{"formula": "cuprostibite (dicopper antimonide)", "xc": "r2SCAN+rVV10", "density [g/cm³]": 8.66, "energy above competing phases [meV/atom]": 23, "cohesive energy [eV/atom]": 3.66, "states at Fermi level [per eV per atom]": 0.26, "expt.": "density = 8.42 g/cm³ (cuprostibite, calculated from cell, natural mineral, X-ray)"}
{"formula": "tetragonal Cu2CdSiS4", "sg": "I-42m", "xc": "DFT-HSE06", "calculated band gap [eV]": 2.31, "expt.": "Cu2CdSiS4 (Pmn21): band gap = 2.52 eV (powder, UV/Vis/NIR diffuse reflectance)"}
{"formula": "anti-CdI2-type dititanium oxide", "xc": "r2SCAN+D4, with independent particles", "film's extinction coefficient k at 248 nm": 2.52, "film's refractive index n at 248 nm": 1.34}
{"formula": "orthorhombic Sc6Ni2Si", "sg": "Immm", "xc": "DFT-r2SCAN", "density [g/cm³]": 3.97, "energy above competing phases [meV/atom]": 39, "cohesive energy [eV/atom]": 4.66, "states at Fermi level [per eV per atom]": 0.68}
{"formula": "NaCrSe2", "sg": "R-3m", "xc": "DFT-r2SCAN", "remark": "the magnetic order is undecided", "magnetic moment [μB/atom]": 0.75, "expt.": "saturation moment per atom = 0.75 μB (single crystal, in a saturating field, 2 K, SQUID magnetometry)"}
{"formula": "LiNbO3-type zinc metastannate", "sg": "R3c", "xc": "DFT-r2SCAN", "density [g/cm³]": 6.86, "energy above competing phases [meV/atom]": 32, "cohesive energy [eV/atom]": 4.39}
{"formula": "YRh3As2", "sg": "Pmmn", "xc": "DFT-r2SCAN", "magnetic moment [μB/atom]": 0.00}
{"formula": "tetragonal ScTaGe", "sg": "P4/nmm", "case": "(001) surface", "xc": "r2SCAN+rVV10", "surface energy [J/m2]": 1.31}
{"formula": "orthorhombic BaAgIn4", "sg": "Cmcm", "xc": "DFT-r2SCAN", "spread of the superconducting gap over the Fermi surface in r2SCAN [%]": 36, "coherence length without defects in r2SCAN [nm]": 656, "London penetration depth without defects in r2SCAN [nm]": 57, "product of λ and the phonons' mean square energy in r2SCAN [meV²]": 39, "logarithmic mean energy of the phonons that couple in r2SCAN [meV]": 6.1, "depairing current density without defects [MA/cm²]": 4.6}
{"formula": "tetragonal AlSb2Te", "sg": "P4/mmm", "xc": "r2SCAN, intrinsic part, bands filled at 300 K", "spin Hall conductivity in r2SCAN with the spin along its own flow [ħ/e S/cm]": 173, "spin Hall conductivity in r2SCAN [ħ/e S/cm]": -163}
{"formula": "monoclinic Nd2O2(O2)", "sg": "C2/m", "xc": "DFT-r2SCAN", "remark": "4f levels left out", "calculated band gap [eV]": 4.06}
{"formula": "Li3ZnAl2", "sg": "P21/m", "case": "(010) surface", "xc": "DFT-r2SCAN", "surface energy [J/m2]": 0.88}
{"formula": "orthorhombic La3HgO2", "sg": "Immm", "xc": "phonons alone in r2SCAN, at 300 K", "mean free path of electrons at 300 K in r2SCAN [nm]": 3.8}
{"formula": "rhombohedral Na4Cu3FeO8", "sg": "R-3m", "xc": "r2SCAN+U", "lowest optical vibration at Γ [cm⁻¹]": 180}
{"formula": "monoclinic lithium metatitanate", "xc": "Boltzmann equation in r2SCAN", "ratio of the best direction's lattice thermal conductivity to the worst's at 300 K by the Boltzmann equation in r2SCAN": 1.51, "lattice thermal conductivity in its worst direction at 300 K by the Boltzmann equation in r2SCAN [W/(m K)]": 2.30, "mean width of the phonons, as a share of their frequency, at 300 K by the Boltzmann equation in r2SCAN [%]": 7.18, "mean lattice thermal conductivity in r2SCAN at 300 K [W/(m K)]": 2.98, "expt.": "thermal conductivity = 3 W/(m K) (polycrystal, 300 K, laser flash diffusivity and heat capacity)"}
{"formula": "trigonal SrMg5Sb4", "sg": "P-3m1", "xc": "r2SCAN+rVV10", "formation energy [eV/atom]": -0.70}
{"formula": "orthorhombic SrCaPb", "sg": "Pnma", "case": "(100) surface", "xc": "DFT-r2SCAN", "surface energy [J/m2]": 0.62}
{"formula": "SrZn2P2", "sg": "P-3m1", "xc": "G₀W₀@r2SCAN, with spin-orbit coupling where it matters, averaged at 300 K, over all directions", "mean hole mass by G0W0 [mₑ]": 0.44}
{"formula": "trigonal CaMg2P2", "sg": "P-3m1", "xc": "r2SCAN+rVV10", "density [g/cm³]": 2.34, "energy above competing phases [meV/atom]": -113, "cohesive energy [eV/atom]": 3.73}
{"formula": "cubic In2V2O7", "sg": "Fd-3m", "xc": "r2SCAN+U, with HSE06's ε∞", "highest vibration at Γ, with the longitudinal shift [cm⁻¹]": 780}
{"formula": "Nb4CoSi", "sg": "P4/mcc", "case": "(100) surface, no spin", "xc": "DFT-r2SCAN", "work function [eV]": 4.31}
{"formula": "Ac3InS6", "sg": "Cmc21", "xc": "DFT-HSE06", "calculated band gap [eV]": 3.39}
{"formula": "monoclinic Ca5Si2N6", "sg": "C2/c", "xc": "DFT-HSE06", "lattice thermal conductivity in its best direction at 300 K by the Boltzmann equation in HSE06 [W/(m K)]": 2.66}
{"formula": "orthorhombic YbS2", "sg": "Fddd", "xc": "r2SCAN+D4", "remark": "the magnetic order is undecided", "magnetic moment [μB/atom]": 0.16}
{"formula": "chalcopyrite magnesium silicon arsenide", "xc": "DFT-r2SCAN", "formation energy [eV/atom]": -0.42}
{"formula": "tetragonal GaAlSb2", "sg": "P-4m2", "xc": "r2SCAN with independent particles and HSE06's gap, at long wavelengths", "long-wave birefringence by independent particles": 0.003, "long-wave refractive index by independent particles": 3.40}
{"formula": "SrCu3As2", "sg": "C2/m", "xc": "isotropic Eliashberg theory in r2SCAN", "superconducting temperature by isotropic Eliashberg theory [K]": 0.3}
{"formula": "monoclinic Ca2LaTaO6", "sg": "Pc", "xc": "r2SCAN with the gap of HSE06, with independent particles", "highest principal long-wave refractive index": 1.99, "energy of the single oscillator that stands for its dispersion [eV]": 9.8}
{"formula": "triclinic Cu2ZnSiTe3S", "sg": "P1", "xc": "DFT-r2SCAN", "shear modulus [GPa]": 30, "Young's modulus [GPa]": 77}
{"formula": "monoclinic Tl3CuBr6", "sg": "P21/c", "xc": "r2SCAN+rVV10", "density [g/cm³]": 6.51, "energy above competing phases [meV/atom]": 22, "cohesive energy [eV/atom]": 2.72}
{"formula": "hexagonal NbBe2", "sg": "P63/mmc", "case": "(20-21) surface", "xc": "r2SCAN+rVV10", "surface energy [J/m2]": 2.76}
{"formula": "phenacite-type zinc germanate", "case": "(11-20) surface", "xc": "DFT-r2SCAN", "surface energy [J/m2]": 1.04}